Computed values

rhombohedral GaIn4As3Sb2 (space group R3m, No. 160) by PET-OMat-S (machine-learned potential) → volume 31.1 A^3/atom
hexagonal Mg4IrPdGe2 (space group P-6m2, No. 187) by r²SCAN → length of lattice vector a 4.325 Å, c-axis lattice parameter 8.640 Å, volumetric mass density 6.419 g/cc, mean nearest-neighbour distance 2.657 Å
PdNiB2 (space group Pmn21) by GGA-PBEsol (remark: without LO-TO splitting) → top zone-centre optical mode 766 cm⁻¹
orthorhombic CrRh5 (space group Cmmm, No. 65) by r²SCAN → formation energy from the elements -0.10 eV per atom
triclinic InGa2P2As (space group P1, No. 1) by HSE → highest zone-center phonon frequency of the computed cell 365.8 cm⁻¹, energy of mixing ΔE_mix (reference states: Ga3P2As and In3P2As, both in space group C222) 15.93 meV per atom
tetragonal La3GaO (space group P4/mmm, No. 123) by LAK → volume 26.2 A^3/atom
α-gallium oxide, -2.4% biaxial strain in the (10-10) plane by r²SCAN → static dielectric constant 13.3; vs experiment: Ga2O3 (alpha, corundum, R-3c): static permittivity = 18.01 (film, along c, 300 K, infrared ellipsometry with LST relation)
orthorhombic Lu2SSe2 (space group Immm, No. 71) by HSE → computed direct band gap 2.310 eV
Al2S3 (space group C2/m), on the lattice of Ga2S3 by r²SCAN+D3(BJ) → min. optical phonon freq. at Γ (imag. as negative) 74.67 cm⁻¹
hexagonal barium platinate (BaPtO3) (space group P6_3mc, No. 186) by r²SCAN → volumetric mass density 8.071 g/cc, mean nearest-neighbour distance 2.174 Å, length of lattice vector a 5.703 Å, c-axis lattice parameter 5.556 Å, mean nearest-neighbour (NN) distance of platinum for a coordination number of 6 2.033 Å
rhombohedral CsCu2BiCl6 (space group R-3, No. 148) by GGA-PBEsol → formation energy from the elements -1.01 eV per atom
monoclinic Hf4InGa (space group C2/m, No. 12) by HSE → computed bandgap energy 0.00 eV
tetragonal MgMnNi4Au2N2 (space group I4/mmm, No. 139), -1% biaxial strain in the (100) plane by vdW-DF-cx (remark: not the ground state) → net spin moment 0.35 μB/atom
Rb2K2CdSb2 (space group R-3m) by PET-OMat-S (machine-learned potential) → elastic stiffness constant C44 4.36 GPa, isotropic Poisson ratio (VRH) 0.255, polycrystalline P-wave velocity 2.545 km s⁻¹, speed of sound (shear waves, polycrystal) 1.460 km s⁻¹, ΘD (elastic) 132.4 K
Zr2AlC (space group R3m) by r²SCAN → volumetric mass density 5.287 g/cc, mean nearest-neighbour distance 2.483 Å, length of lattice vector a 3.307 Å, c-axis lattice parameter 22.03 Å, mean distance between the zirconium site and the 3 closest atoms 2.292 Å; vs experiment: Zr2AlC (P63/mmc): density = 5.3 g/cm³ (theoretical density from lattice parameters)
orthorhombic CdSn3O4 (space group Amm2, No. 38) by LDA → density of electronic states g(E) within roughly 0.2 eV on either side of the Fermi level 0.085 states/eV per atom